* ScNi4Pd (F-43m): PBE calculated density 8.22 g/cm3, energy relative to the most stable decomposition products -4 meV/atom, crystal binding energy relative to isolated atoms 4.87 eV/atom, N(E_F) 1.19 per eV per atom
* C15 SrAl2: PBE net magnetic moment μ 0.00 μ_B/atom
* TON-framework SiO2 containing 12 –CH2– bridges: our DFT code (PBE-D3) index of refraction 1.625, static permittivity 3.95, calculated density 1.71 g/cm3
* stishovite (SiO2) (P42/mnm): r2SCAN cell volume per atom 7.8 Å3/atom; vs observed: volume 7.75 Å³/atom (diffraction)
* Be9H4O7 (I-4m2): HSE06 computed energy band gap 6.99 eV
* Rb2GeSe3 (C2/m), selenium-site arsenic (As_Se): the study of a defect (r²SCAN+rVV10, against HSE06's band edges) formation energy of the defect with the Fermi level at mid-gap, under growth conditions that favour it 1.07 eV
* LaCu2Si2 (I4/mmm): r2SCAN cell volume per atom 17.0 Å3/atom
* GaAs, doped with 10^15.9 cm⁻³ Be, grown at 900 °C with anion share 0.8: VASP (PBEsol with hybrid band edges) log10 of the free hole concentration p in cm⁻³ 13.70, log₁₀ of the concentration of compensating charges in cm⁻³ 16.07, log10 concentration at the solubility limit (at./cm³) 20.23, supersaturation (μ − μ_sat) -1.78 eV
* SrCa2Sb2 (P-3m1): r2SCAN high-frequency dielectric constant ε_∞ (r2SCAN) 7.00
* K3W2Co4As6 (001) (I4/mmm), different surface termination, without spin polarization: r2SCAN specific surface energy 0.62 J m-2
* TlCuSc2Se4 (R3m): r2SCAN cell volume per atom 23.5 Å3/atom
* fcc Th (111): PBE work function φ 3.49 eV; vs observed: Th (fcc (α-Th), Fm-3m): work function 3.4 eV
* Ni7Ga8 (Pm-3m): r2SCAN ΔH_f -0.35 eV/atom
* Ac3SbSe3 (Pnma): r²SCAN+rVV10 net magnetic moment μ 0.00 μ_B/atom
* CaHgO2 (R-3m): r²SCAN+rVV10 computed smallest valence-to-conduction band separation at the same k-point 3.25 eV
* Zn2GaSe3Br (P1): HSE06 computed smallest valence-to-conduction band separation at the same k-point 2.78 eV